Simulation summary

- AlHfO2N (Pnma): HSE volume 10 A^3/atom
- Mg(O2)2 (P42212): r²SCAN volume 11 A^3/atom
- RbTlSe2 (I4/mcm): r²SCAN volume 32 A^3/atom
- SrFe2P4 (I4/mmm): r²SCAN volume 17 A^3/atom
- Ni7In2Si8O26 (P-1): r²SCAN+U volume 10 A^3/atom
- RbCaF3 (Pm-3m): r²SCAN+rVV10 volume 17 A^3/atom; vs observed: volume = 17.56 Å³/atom (diffraction)
- Al3HTe4 (Cm), spin polarization neglected: HSE volume 32 A^3/atom
- Ca2Be2AsP3 (Pm): r²SCAN volume 18 A^3/atom